Calculated properties

PBE0@PBE run on In2S3 [R-3c], +2% biaxial strain in the (10-10) plane (remark: doubtful: the step to a band edge, which was taken from another method's bands, may not hold here) finished: computed smallest valence-to-conduction band gap at the same k-point = 1.651 eV; vs measured: unstrained In2S3 (β, I41/amd): smallest direct gap = 2.03 eV (300 K, optical)
PET-MAD-S 1.6 (machine-learned potential) run on ordered Ga₀.₅Al₀.₅N [P3m1, No. 156], uniaxial strain ∥ [11̄00]: +2%, transverse dimensions constant finished: energy difference ΔE with respect to the unstrained lattice = 4.710 meV/atom, uniaxial normal stress (compression negative) = 6.960 GPa
PBE0@PBE run on ordered GaP₀.₇₅As₀.₂₅ [Amm2, No. 38], at 1.5 GPa finished: computed smallest valence-to-conduction band gap at the same k-point = 2.741 eV
DFT (PBE) run on Sc3Fe20B6 [Fm-3m] finished: unit cell dimension a = 10.79 Å
DFT (PBE) run on V₃C₂F [P4̄m2, No. 115], under biaxial strain of +2.4% in the (001) plane, other dimensions fixed finished: N(E) within ~0.2 eV of E_F = 0.876 states/eV per atom, degree of spin polarisation around E_F = 32.38 %, highest spin moment of any atom = 0.796 μ_B, average of the two in-plane principal stresses (tension taken as positive) = 8.559 GPa
rSCAN run on Ga [Cmce], +1.2% biaxial strain in the (100) plane finished: N(E) within ~0.2 eV of E_F = 0.196 states/eV per atom
HSEsol run on HfSSe, two-dimensional structure finished: CBM depth below vacuum = 5.06 eV
DFT (PBEsol) run on CoNiCuAl3 [Cmcm] (remark: without LO-TO splitting) finished: highest optical phonon frequency at Γ = 408 cm⁻¹
DFT (PBEsol) run on ordered Ga₀.₂₅Al₀.₇₅N [P4̄3m, No. 215], biaxial ε_∥ = -0.8%, (001) plane finished: atomic volume = 10.6 Å^3/atom
DFT (PBEsol) run on Sc₃BiSe₃Te₃, two-dimensional structure finished: electron effective mass m* = 0.73 m_0
PBE+D3 run on ordered Al₀.₅In₀.₅GaS₃ [R3, No. 146], ε_[112̄0] = +1.5%, uniaxial finished: atomic volume = 19.3 Å^3/atom
DFT-LDA run on iron(III) sulfide (Fe₂S₃) [R3̄c, No. 167] (remark: doubtful) finished: N(E) within ~0.2 eV of E_F = 0.443 states/eV per atom
PET-OMat-S (machine-learned potential) run on ordered Na₀.₂₅Li₁.₇₅O [P4̄3m, No. 215], [110]–[001] shear strain: +3% finished: energy difference ΔE with respect to the unstrained lattice = 0.494 meV/atom, shear stress = 0.563 GPa
PET-MAD-S 1.6 (machine-learned potential) run on GeBiSbTe₄ [I4̄m2, No. 119] finished: formation enthalpy = -0.02 eV/atom
DFT (PBEsol) run on ordered Sn₀.₅Si₀.₅O₂ [C2, No. 5], uniaxial strain ∥ [010]: +1.6%, transverse dimensions constant finished: energy difference ΔE with respect to the unstrained lattice = 0.247 meV/atom, uniaxial normal stress (compression negative) = 0.603 GPa
DFT (PBEsol) run on CuAu-type BiNa, at 0.5 GPa finished: N(E) within ~0.2 eV of E_F = 0.353 states/eV per atom, ⟨v_F⟩ = 10.76 10⁵ m/s
HSE06@PBE run on ordered Ga₀.₅Al₀.₅Sb₀.₂₅As₀.₇₅ [Fmm2, No. 42] finished: computed smallest valence-to-conduction band gap at the same k-point = 1.381 eV
DFT (PBE) run on ScAlN2 [C2/m], +1.6% biaxial strain in the (010) plane, other dimensions held finished: electron effective mass m* = 0.37 m_0
GW (G0W0@PBE) run on LaLuO3 [P3m1], +6.75% shear strain between [0001] and [1-100] (remark: doubtful) finished: computed smallest valence-to-conduction band gap at the same k-point = 5.300 eV; vs measured: unstrained LaLuO3 (perovskite, Pnma): optical gap = 5.6 eV
PBE+U run on cesium nickel oxide Cs₂Ni₄O₇ [P3̄1m, No. 162] finished: atomic volume = 13.6 Å^3/atom
SevenNet-0 (machine-learned potential) run on MoN [P63/mmc], +1.6% uniaxial strain along [0001] finished: atomic volume = 10.3 Å^3/atom; vs measured: unstrained MoN (P63mc): volume = 10.01 Å³/atom (diffraction)
DFT-LDA run on chromium nitride (CrN) [I4/mmm, No. 139], biaxial ε_∥ = -1%, (001) plane finished: highest spin moment of any atom = 1.962 μ_B; vs measured: unstrained CrN (orthorhombic antiferromagnetic, Pnma): ordered moment = 2.36 μB (for Cr, neutron diffraction)
r2SCAN meta-GGA run on ordered CaHf₀.₅Zr₀.₅O₃ [Fm3̄m, No. 225], at 3 GPa finished: electron effective mass m* = 0.52 m_0
r2SCAN meta-GGA run on AgAu2In [F-43m] finished: N(E) within ~0.2 eV of E_F = 0.262 states/eV per atom, ⟨v_F⟩ = 13.71 10⁵ m/s